rev-vdW-DF2 run on C (space group Fd-3m) finished: volume = 6 Å³ per atom [measured: volume = 5.67 Å³/atom (diffraction)]
PBEsol run on magnesium tin telluride (Mg2SnTe3) (space group P-3m1) finished: K_0 = 48 GPa
MACE-MPA-0 (machine-learned potential) run on Si7C (space group Amm2), -3% biaxial strain in the (010) plane finished: volume = 17 Å³ per atom
r²SCAN run on sodium lithium oxide (NaLiO) (space group F-43m) finished: density = 2.248 g/cm^3, average nearest-neighbour interatomic distance = 2.225 Å, lattice parameter along the a axis = 5.139 Å, Na-site bond length averaged over the 4 nearest neighbours = 2.225 Å
rVV10 run on Hf3SSe2Te3 (space group P3m1), -3% biaxial strain in the (0001) plane finished: lowest Γ-point phonon frequency excluding acoustic modes (imaginary reported as negative) = 17.98 cm-1
r²SCAN run on HfIr3 (space group Pm-3m), +0.75% shear strain between [001] and [110] finished: theoretical VBM–CBM gap = 0.0 eV
HSE06 run on TlCoCl3 (space group P63/mmc), -0.8% biaxial strain in the (10-10) plane (remark: doubtful) finished: theoretical VBM–CBM gap = 3.1 eV
r²SCAN run on Ga3InP3Sb (space group Amm2) finished: heat of formation = -0.4 eV/atom